DFT results

Q: What does PET-OMat-S (machine-learned potential) give for FeMgF4 in Cmmm (-0.75% strain applied along the [001] axis)?
A: The lowest optical phonon at the zone centre (negative if imaginary) is 57.95 cm⁻¹.

Task: estimate the rev-vdW-DF2 result for TaInSr2O6 in Fm-3m.
Answer: volume 14 Å³ per atom
Measurements on it find a volume of 13.84 Å³/atom (diffraction).

Q: What does DFT-PBEsol give for Co6TaTi in P4/mmm (+1% strain applied along the [100] axis)?
A: The volume is 11 Å³ per atom.

Q: What does DFT-PBE give for ordered Mg0.25Cd0.75 in P-6m2?
A: The density is 6.702 g/cm³, the mean distance to the nearest neighbour is 3.071 Å, the lattice constant a is 3.247 Å, the lattice constant c is 9.811 Å and the mean distance from the Cd site to its 12 nearest neighbours is 3.173 Å.

Q: What does GFN1-xTB (tight binding) give for 2H-WS2 (remark: doubtful: it relaxed to a cell whose proportions differ from the given one's by over 8%)?
A: The theoretical band gap is 1.9 eV.
Measurements on WS2 (P63/mmc) find a band gap of 1.35 eV (2H, bulk).

Q: What does optB88-vdW give for ReMo2TiTe8 in P-6m2 (1 GPa)?
A: The theoretical band gap is 0.0 eV.

Task: estimate the DFT-PBEsol result for Co3Nb2Ta in P4/mmm (antiferromagnetic order between adjacent (110) planes).
Answer: volume 14 Å³ per atom

Q: What does PET-OMAD-S (machine-learned potential) give for Ga3As2Sb in I-4m2 (cell parameters taken from Al3As2Sb)?
A: The shear modulus (Hill average) is 33.59 GPa, the Young's modulus (Hill average) is 83.53 GPa, the elastic constant C11 is 105.1 GPa, the elastic constant C12 is 19.92 GPa, the elastic constant C13 is 39.00 GPa and the elastic constant C33 is 81.96 GPa.

Task: estimate the DFT-PBE result for GeHfO3 in Pm-3m.
Answer: density 7.139 g/cm³, mean distance to the nearest neighbour 2.227 Å, lattice constant a 4.113 Å and mean distance from the Hf site to its 6 nearest neighbours 2.056 Å

Task: estimate the DFT-PBE result for SnGe4 in I-4m2 (+1.5% shear strain between [100] and [001]).
Answer: theoretical band gap 0.0 eV

Q: What does DFT-r2SCAN give for MnSnBO4 in Pnma?
A: The net moment is 0.6 μB per atom.

Task: estimate the MACE-MPA-0 (machine-learned potential) result for ordered Hg1.5Zn1.5Ga in Amm2.
Answer: volume 21 Å³ per atom

Task: estimate the PET-OMat-S (machine-learned potential) result for anatase HfO2 (9 GPa).
Answer: volume 14 Å³ per atom
When HfO2 (P21/c) at ambient pressure is measured, the volume is 11.53 Å³/atom (diffraction).

Q: What does DFT-PBEsol give for ordered Mg0.25Cd0.25Zn0.5O in P3m1 ((0001) biaxial strain, ε = +0.75%)?
A: The strain normal to the (0001) plane is -0.776 %.

Task: estimate the DFT-PBEsol result for SrCaTi2O6 in I-42m.
Answer: lattice constant a 5.405 Å, lattice constant c 7.805 Å, density 4.652 g/cm³ and mean distance to the nearest neighbour 2.057 Å

Q: What does DFT-HSE06 give for ordered Cd0.5Zn0.5Bi2 in F222?
A: The theoretical band gap is 0.0 eV.

Task: estimate the DFT-r2SCAN result for Mn4LuB3O10 in Cm.
Answer: net moment 0.0 μB per atom

Task: estimate the DFT-PBE result for VZrH4 in C2/m (cell parameters taken from ZrTiH4).
Answer: density of states at the Fermi level 0.451 states/eV per atom and largest spin moment on one atom 1.087 μB

Task: estimate the PET-OMat-S (machine-learned potential) result for InGaNSb in P3m1 (+1% biaxial strain in the (0001) plane).
Answer: energy relative to the unstrained cell 1.788 meV/atom and mean in-plane stress, positive in tension 1.213 GPa

Task: estimate the EAM (force field) result for Cu (+1.6% strain applied along the [111] axis).
Answer: energy relative to the unstrained cell 1.789 meV/atom and uniaxial stress, positive in tension 3.025 GPa

Q: What does DFT-PBE give for Li2MnCoAs2 in P-4m2 (-0.8% uniaxial strain along [100]) (remark: doubtful)?
A: The density of states within about 0.2 eV of the Fermi level is 0.615 states/eV per atom, the spin polarisation near the Fermi level is -9.50 %, the largest spin moment on one atom is 2.424 μB, the energy relative to the unstrained cell is 0.416 meV/atom and the uniaxial stress, positive in tension is -0.715 GPa.

Q: What does DFT-PBEsol give for a nanosheet of GeBi2Te4 (biaxial strain ε_∥ = -1.6%) (remark: doubtful)?
A: The ionization potential is 5.1 eV.

Q: What does HSE06@PBE give for LiCl in P63mc?
A: The theoretical band gap is 7.2 eV.
In experiments on LiCl (NaCl structure, Fm-3m), the band gap is 9.5 eV (approximate value).

Task: estimate the vdW-DF-cx result for MoTi3Si4 in Pmmm ((010) biaxial strain, ε = -2.25%).
Answer: density of states within about 0.2 eV of the Fermi level 0.589 states/eV per atom